Crystal, Symmetry, System, Functional, Atomic volume [Å³/atom], observed
Te2O2SeS, Pm, -, HSE06+D3(BJ), 18.3, -
ceria (CeO2), -, (001) in-plane biaxial strain of -0.8%, optB88-vdW, 13.8, unstrained CeO2 (Fm-3m): volume = 13.20 Å³/atom (diffraction)
cubic Ti6ZnSn, "Pm-3, #200", -, r²SCAN, 17.0, -
TlCdInI6, P312, -, HSE, 43.7, -
rhombohedral Ti2PdN, "R-3m, #166", -, PET-OMat-S (machine-learned potential), 12.9, -
η-Hf3N2, "R-3m, #166", -, DFT-LDA, 13.3, -
orthorhombic RbAu2PTe4, "I222, #23", -, HISS+SOC, 36.1, -
2H-WTe2, P63/mmc, +1% uniaxial strain along [0001], rev-vdW-DF2, 25.7, -
triclinic Pt2Te2ClF3, "P1, #1", -, r2SCAN+rVV10, 20.2, -
BaPdCuGa, R3m, -, PET-OMAD-S (machine-learned potential), 22.7, -
triclinic Sn5PbSi4Ge2, "P1, #1", -, HSE, 27.8, -
rhombohedral ZrRuSi2, "R-3m, #166", -, SG4, 15.4, -
monoclinic WAs2, "C2/m, #12", +2% strain applied along the [010] axis, r²SCAN, 17.2, -
hexagonal PrHI2, "P63/mmc, #194", -, rVV10, 28.7, -
cubic SrHfIrAl, "F-43m, #216", -, r²SCAN, 19.1, -
tetragonal CrN, "I4/mmm, #139", -, GGA-PBEsol, 8.4, CrN (Fm-3m): volume = 8.92 Å³/atom (diffraction)
AlB2-type ScB2, -, -1.5% strain applied along the [0001] axis, SevenNet-0 (machine-learned potential), 10.0, unstrained ScB2 (P6/mmm): volume = 10.08 Å³/atom (diffraction)
Heusler Rh2CuSn, Fm-3m, -, r²SCAN, 14.6, volume = 14.51 Å³/atom (diffraction)
tetragonal ordered AlP0.5As0.5, "P-4m2, #115", (110) in-plane biaxial strain of -1%, PBEsol+D3, 21.2, -
tetragonal ordered W0.5Mo0.5Si2, "P4/mmm, #123", -, GGA-PBEsol, 13.3, -
orthorhombic ordered Mg0.75Zn0.25O, "Pmm2, #25", pressure: 8 GPa, PET-OMat-S (machine-learned potential), 10.9, -
tetragonal TaNbNi, "P4/nmm, #129", -, r²SCAN, 15.5, -
rock salt NaBr, "Fm-3m, #225", -, r2SCANh, 25.9, "volume = 26.65 Å³/atom (305 K, diffraction)"
ilmenite-type MgTiO3, -, (11-20) in-plane biaxial strain of +2%, GGA-PBEsol, 10.5, unstrained MgTiO3 (R-3): volume = 10.25 Å³/atom (diffraction)
monoclinic Sn2TaSe4Te2, "C2/m, #12", -, HSE06+D3(BJ), 25.5, -
rutile SnO2, -, +1.6% strain applied along the [110] axis, HISS, 11.9, unstrained SnO2 (P42/mnm): volume = 11.92 Å³/atom (diffraction)
orthorhombic ordered Sc0.5In0.5N, "Pmmn, #59", pressure: 6 GPa, TPSS, 11.8, -
tetragonal AgIn3As2S2, "P-4m2, #115", pressure: 4.5 GPa, GGA-PBEsol, 24.3, -
trigonal CaMg2N2O8, "P-3, #147", -, optPBE-vdW, 12.2, -
monoclinic CrAs2, "C2/m, #12", +4.5% strain applied along the [001] axis, AM05, 15.1, -
HfSnSe2Te2, P-3m1, -, r2SCAN+D3(BJ), 28.3, -
tetragonal Y2Hf2Ru3Ir, "I4mm, #107", -, MACE-MPA-0 (machine-learned potential), 18.5, -